formula, space group, theory, result, measured
rhombohedral AlO3Pr, -, HSE06+D3, a 5.297 Å; unit-cell edge length c 12.852 Å, "a = 5.334, c = 12.984 Å (neutron powder diffraction)"
C6Cr23, Fm-3m, rVV10, a 10.599 Å, a = 10.638 Å (cubic)
melilite-type MgO7Si2Sr2, -, DFT-PBEsol, a 8.010 Å; unit-cell edge length c 5.146 Å, "a = 8.011, c = 5.164 Å (295 K, powder XRD)"
perovskite O3TiY, Pnma, revPBE+D3, a 5.681 Å; cell parameter along the b axis 7.605 Å; unit-cell edge length c 5.281 Å, "a = 5.679 Å (293 K, diffraction, on the paper's own axes)"
barite-type O4SSr, -, vdW-DF2, a 8.496 Å; cell parameter along the b axis 5.495 Å; unit-cell edge length c 7.017 Å, "a = 8.36, b = 5.352, c = 6.858 Å (diffraction, on the paper's own axes)"
klockmannite CuSe, P63/mmc, rVV10, a 4.059 Å; unit-cell edge length c 17.694 Å, "a = 3.93, c = 17.22 Å (klockmannite)"
MgCu2-type Zn2Zr, -, BLYP, a 7.518 Å, a = 7.381 Å (MgCu2 type)
AsCNb2 MAX phase, -, RPBE, a 3.352 Å; unit-cell edge length c 12.050 Å, "a = 3.322, c = 11.911 Å (293 K, powder XRD)"
BiClTe, P63mc, HSEsol, a 4.230 Å; unit-cell edge length c 12.747 Å, a = 4.241 Å
c-BN, -, B3LYP, a 3.617 Å, a = 3.615 Å (cubic (fcc))
DyCuGe, P63mc, MS2, a 4.208 Å; unit-cell edge length c 7.078 Å, "a = 4.231, c = 7.179 Å (polycrystal, 300 K, powder XRD)"
IrSi3, P63mc, HSEsol, a 4.703 Å; unit-cell edge length c 6.254 Å, "a = 4.35, c = 6.63 Å (hexagonal)"
B6Y, Pm-3m, vdW-DF-cx, a 4.092 Å, "a = 4.113 Å (cubic, CsCl type)"
Bi2CdS4, C2/m, revPBE+D3, a 12.905 Å; cell parameter along the b axis 3.953 Å; unit-cell edge length c 14.410 Å; crystallographic angle β 117.15 degrees, "a = 13.12, b = 3.986, c = 14.623 Å (single crystal, 296.2 K, single-crystal X-ray diffraction, on the paper's own axes)"
Cu2S4SnTl2, Ibam, BLYP, a 5.534 Å; cell parameter along the b axis 12.009 Å; unit-cell edge length c 14.156 Å, "a = 5.379, b = 11.268, c = 13.413 Å (175 K, diffraction, on the paper's own axes)"
Y-124 (Ba2Cu4O8Y), -, PBE+D3, a 3.877 Å; cell parameter along the b axis 27.095 Å; unit-cell edge length c 3.842 Å, "a = 3.868, b = 27.15, c = 3.834 Å (11 K, diffraction, on the paper's own axes)"
delta-H2Ti, -, HSE06+D3, a 4.306 Å, a = 4.465 Å (diffraction)
cubic Laves phase HoPt2, -, DFT-PBEsol, a 7.566 Å, a = 7.591 Å (diffraction)
LuNi, Pnma, r²SCAN+D3, a 6.856 Å; cell parameter along the b axis 4.001 Å; unit-cell edge length c 5.275 Å, -
spinel CoCr2O4, Fd-3m, r²SCAN+rVV10, a 8.292 Å, "a = 8.331 Å (cubic spinel, 300 K, powder XRD)"
ZrSiO4, I41/amd, rev-vdW-DF2, a 6.638 Å; unit-cell edge length c 6.019 Å, "a = 6.604, c = 5.979 Å (zircon, 298 K, X-ray diffraction)"
calcite (CCaO3), -, PBE0, a 5.002 Å; unit-cell edge length c 17.146 Å, "a = 4.98, c = 17.02 Å (calcite)"
Al4W, Cm, optB86b-vdW, a 5.265 Å; cell parameter along the b axis 17.770 Å; unit-cell edge length c 5.227 Å; crystallographic angle β 100.02 degrees, -
S4Tm2Zn, Pnma, optB86b-vdW, a 13.271 Å; cell parameter along the b axis 7.727 Å; unit-cell edge length c 6.257 Å, "a = 13.308, b = 7.769, c = 6.285 Å (diffraction, on the paper's own axes)"
monoclinic Li2O3Zr, C2/c, DFT-PBE, a 5.451 Å; cell parameter along the b axis 9.078 Å; unit-cell edge length c 5.452 Å; crystallographic angle β 112.68 degrees, "a = 5.422, b = 9.022, c = 5.419 Å (neutron powder diffraction, on the paper's own axes)"
orthorhombic CMo2, -, DFT-PBEsol, a 4.703 Å; cell parameter along the b axis 6.010 Å; unit-cell edge length c 5.181 Å, "a = 4.731 Å (powder XRD, on the paper's own axes)"
perovskite F3KMg, -, revPBE, a 4.121 Å, "a = 3.973 Å (perovskite, cubic or pseudocubic perovskite cell)"
tetragonal perovskite O3PbTi, -, SCAN, a 3.846 Å; unit-cell edge length c 4.415 Å, "a = 3.9, c = 4.14 Å (tetragonal perovskite (E2_1))"
EuF2, Fm-3m, optB86b-vdW, a 5.807 Å, a = 5.808 Å (fluorite type (C1))
CNb2, Pnma, rev-vdW-DF2, a 10.938 Å; cell parameter along the b axis 3.088 Å; unit-cell edge length c 4.965 Å, -
Ni3Sn4, C2/m, r²SCAN+D3, a 12.117 Å; cell parameter along the b axis 4.035 Å; unit-cell edge length c 5.175 Å; crystallographic angle β 105.16 degrees, "a = 12.214, b = 4.06, c = 5.219 Å (diffraction, on the paper's own axes)"
gaspéite (CNiO3), -, hybrid DFT (HSE06), a 4.598 Å; unit-cell edge length c 14.805 Å, "a = 4.602, c = 14.729 Å (calcite structure, powder, 300 K, energy-dispersive XRD)"